beta-NiMn(110) slab, film 12.2 angstroms in thickness / DFT (PBEsol) / specific surface energy: 2.03 J/m^2
Si2CGe(11-20) slab (space group R3m), film 3.6 angstroms in thickness / PBE+D3 / VBM depth below vacuum: 5.01 eV
β-GaS, two-dimensional crystal, 1-layer / r2SCAN+D3(BJ) / computed E_g (direct): 3.271 eV [measured: bulk GaS (P63/mmc): smallest direct gap = 2.92 eV (modulated reflectance at room temperature)]
ordered In0.5Al0.5N(11-20) slab (space group P3m1), film 4.9 angstroms in thickness / PBE0@PBE / computed band-gap energy: 2.53 eV [measured: In0.5Al0.5N (alloy, wurtzite, P63mc): optical gap = 2.56 eV (film, sputtered on sapphire, degenerate n-type 10^20-10^21 cm-3, Burstein-Moss shifted)]
GeSi3O8 (space group Cmmm), N substituting for O (site 1 of 3), 1 in 16 / DFT (PBEsol) / substitution energy E_sub: 4.57 eV
ordered Ta0.5Nb0.5W6 (space group Cmmm) / DFT (PBE) / mean atomic volume: 16.4 A^3/atom
2H-WTe2 (space group P63/mmc), two-dimensional crystal, 2-layer slab / rev-vdW-DF2 / VBM depth below vacuum: 4.86 eV
rock-salt NaBr / hybrid DFT (HSE06) / computed E_g (direct): 5.283 eV [measured: band gap = 7.5 eV (NaCl structure)]
KO3Br(11-20) slab (space group R3m), film 9.1 angstroms in thickness / hybrid DFT (HSE06) / computed E_g (direct): 5.904 eV
Hf3SnO8 (space group Immm), neutral O vacancy (site 1 of 3), 24-atom cell / DFT (r2SCAN) / mean radial displacement of the defect's first coordination shell (positive outward): -0.040 Å / maximum displacement of a host atom from its unrelaxed position: 0.655 Å
Mg6CdFeO8 (space group P4/mmm), neutral O vacancy (next to 6 Mg), 32-atom cell / DFT (PBE) / mean radial displacement of the defect's first coordination shell (positive outward): 0.035 Å / maximum displacement of a host atom from its unrelaxed position: 0.039 Å
monoclinic CrCl3, two-dimensional crystal, 2-layer slab / DFT (LDA) / computed band-gap energy: 1.40 eV [measured: CrCl3 (C2/m): band gap = 2.68 eV (film, 1 layer, 4.3 K, scanning tunnelling spectroscopy)]
ordered Cd0.5Hg0.5Te(11-20) slab (space group P3m1), film 9.4 angstroms in thickness / DFT (PBE) / mean nearest-neighbor separation: 2.806 Å / film thickness (nucleus to nucleus): 7.444 Å / shortest interatomic distance d_min: 2.781 Å
HfPt2Se5Te(010) slab (space group Cm), film 5.6 angstroms in thickness / DFT (PBEsol) / specific surface energy: 0.86 J/m^2
Fe2P-type Pt2Ge (space group P-62m), (10-10) surface, 5.9 Å film / DFT (PBE) / mean nearest-neighbor separation: 2.478 Å / film thickness (nucleus to nucleus): 4.131 Å / shortest interatomic distance d_min: 2.462 Å
InAs(001) slab (space group Pa-3), film 7.5 angstroms in thickness / MACE-MPA-0 (machine-learned potential) (remark: doubtful: the cells may differ in a second way, such as a distortion that only some of them made, so their differences needn't come from the stated change) / specific surface energy: 0.23 J/m^2 [measured: InAs (F-43m): surface energy = 0.43 J/m² (single crystal, (110) face, indentation)]
CaFCl, V_F^0 center (site 1 of 3) in a sheet, 36-atom supercell / PBE+D3 (remark: doubtful) / net spin magnetic moment per cell: 0.110 μ_B / maximum local spin moment: 0.018 μ_B
Ga2AlP2As (space group Imm2), (010) surface, 5.9 Å film / DFT (PBEsol) / specific surface energy: 0.90 J/m^2
Ge5Si (space group R3), V_Si^0 center (site 2 of 2), silicon-rich, 24 atoms/cell / SCAN (remark: doubtful: it includes the strain energy of another functional's geometry) / defect formation energy: 2.88 eV
InGaMgO4 (space group R3m), Mg_i^0 center, 28-atom supercell / DFT (r2SCAN) / computed largest eigenvalue gap in the neighborhood of the Fermi level: 2.285 eV / computed energy separation between the highest filled and lowest empty states: 0.000 eV
SnGe2N4 (space group Imma) / hybrid DFT (HSE06) / computed largest eigenvalue gap in the neighborhood of the Fermi level: 2.048 eV / computed energy separation between the highest filled and lowest empty states: 2.048 eV
Laves phase KBi2, K_Bi^0 center, bismuth-rich, 24 atoms/cell / DFT (r2SCAN) (remark: doubtful: the k-mesh, or the interpolation on it, may be too coarse) / defect formation energy: 1.07 eV
BiSc3Se2S4, two-dimensional crystal / DFT (PBE) (remark: doubtful) / VBM depth below vacuum: 6.66 eV
AlB3N4 (space group Cm), Si_N center (site 5 of 8), 12.5% Si doping / DFT (r2SCAN) / computed energy separation between the highest filled and lowest empty states: 0.000 eV
TiCoSi (space group Pnma) / DFT (r2SCAN) (remark: doubtful: it includes the strain energy of another functional's geometry) / formation energy: -0.77 eV per atom
TiIrO4(010) slab (space group P21/c), film 6.9 angstroms in thickness / DFT (PBEsol) / specific surface energy: 1.59 J/m^2
TiNbAl6 (space group P4/mmm), Zn substituting for Al (next to 8 Al and 4 Nb), 1 in 24 / vdW-DF-C09 (remark: doubtful: it includes the strain energy of another functional's geometry) / substitution energy E_sub: 0.41 eV
BiVN2F2(010) slab (space group Cmmm), film 15.1 angstroms in thickness / DFT (PBE) / specific surface energy: 0.16 J/m^2
K2HgAs (space group P63/mmc) / DFT (PBEsol) / near-Fermi-level density of states (DOS, window half-width ≈ 0.2 eV): 0.684 states/eV per atom
HfZr (space group P-6m2), Ta substituting for Hf, 1 in 18 / DFT (PBEsol) / cell length a: 3.164 Å / c: 5.049 Å / doped-site bond distance d_avg, averaged over the 12 nearest neighbours: 3.111 Å / change in cell volume per atom: -0.571 %
ordered Ga0.5Al0.5Sb(11-20) slab (space group P3m1), film 6.6 angstroms in thickness / DFT (PBE) / specific surface energy: 0.46 J/m^2
TiTaAlC (space group P63mc) / DFT (PBE) / near-Fermi-level density of states (DOS, window half-width ≈ 0.2 eV): 0.340 states/eV per atom